Compound	Space group	System	Theory	Remark	Result	measured
TiWPtAl3	Amm2	uniaxially strained by -2% along [010]	GGA-PBEsol	-	density of states within about 0.2 eV of the Fermi level 0.303 states/eV per atom; energy relative to the unstrained cell 2.528 meV/atom; uniaxial stress, positive in tension -2.819 GPa	-
MgSb2	I4122	-	HSE06 hybrid DFT	-	volume 31.0 Å³/atom	-
MgRuTe	F-43m	-	PET-MAD-S 1.6 (machine-learned potential)	-	lowest optical phonon at the zone centre (negative if imaginary) 162.2 cm⁻¹	-
AlAgZn	P-6m2	-	HSE06 hybrid DFT	-	energy of formation 0.11 eV/atom	-
Mg2ZrS2O2	Cm	-	HSE06 hybrid DFT	-	theoretical band gap 3.38 eV	-
TiHfMoSi6	P2	-	r2SCAN meta-GGA	-	density 6.295 g/cm³; mean distance to the nearest neighbour 2.550 Å; lattice constant a 4.747 Å; lattice constant b 6.570 Å; lattice constant c 4.764 Å; β of the conventional cell 119.4 °	-
Li2LaAlO4	I-42m	-	PET-OMAD-S (machine-learned potential)	-	lowest optical phonon at the zone centre (negative if imaginary) -128.4 cm⁻¹	-
Y2Ga2AlSb5	R3m	-	GGA-PBEsol	-	volume 33.0 Å³/atom	-
YAgS2	C2/m	-	WC	-	theoretical band gap 1.94 eV	-
ScKF4	P4/mmm	-	WC	-	volume 13.3 Å³/atom	ScKF4 (C2/m): volume 16.71 Å³/atom (293 K, diffraction)
Ti3Sn	Pm-3m	-1.6% (001) biaxial strain	GGA-PBEsol	-	volume 17.3 Å³/atom	-
Rb2FeRuO6	R3m	-	r2SCAN meta-GGA	-	density of states within about 0.4 eV of the Fermi level 0.202 states/eV per atom; spin polarisation near the Fermi level 6.92 %; highest zone-centre vibration of the computed cell 700.5 cm⁻¹; largest spin moment on one atom 1.644 μB	-
Mg2CdZnO4	P-4m2	-	GGA-PBEsol	-	volume 12.8 Å³/atom	-
NaH2N	P-421m	-0.5% (001) biaxial strain	PET-OMat-S+D3(BJ) (machine-learned potential)	-	volume 9.4 Å³/atom	unstrained NaH2N (Fddd): volume 11.79 Å³/atom (diffraction)
niobium(II) oxide (NbO)	R-3m	-	rev-vdW-DF2	-	lowest optical phonon at the zone centre (negative if imaginary) 250.3 cm⁻¹	-
Cd3Hg2Zn2Te7	R3m	-	Stillinger-Weber (force field)	without LO-TO splitting	top optical phonon 264 cm-1	-
Hf2SnN	P63/mmc	on the lattice of Hf2GeN	HSE06 hybrid DFT	-	density of states within about 0.2 eV of the Fermi level 0.293 states/eV per atom	-
La2O2ClBr	P4mm	-	GGA-PBEsol	-	volume 19.8 Å³/atom	-
Sc5AlSb6	R3	-	MACE-MPA-0 (machine-learned potential)	without LO-TO splitting	top optical phonon 231 cm-1	-
MgIrNi2C	P4/mmm	-	PET-OMat-S (machine-learned potential)	-	bulk modulus 188 GPa	-
InGaAsP	P-4m2	uniaxially strained by +1.5% along [001]	r2SCAN meta-GGA	without LO-TO splitting	top optical phonon 347 cm-1	-
ScAg3As2O8	C2/m	+1% uniaxial strain along [010]	GGA-PBEsol	-	energy relative to the unstrained cell 0.462 meV/atom; uniaxial stress, positive in tension 1.127 GPa	-
HfMnCoGe	F-43m	-	GGA-PBEsol	-	volume 13.0 Å³/atom	-
Al2CS	P-4m2	-	r2SCAN meta-GGA	-	lattice constant a 3.440 Å; lattice constant c 5.124 Å; density 2.684 g/cm³; mean distance to the nearest neighbour 2.066 Å; shortest distance from C to its first shell of neighbours 1.973 Å; longest distance from C to its first shell of neighbours 1.973 Å	-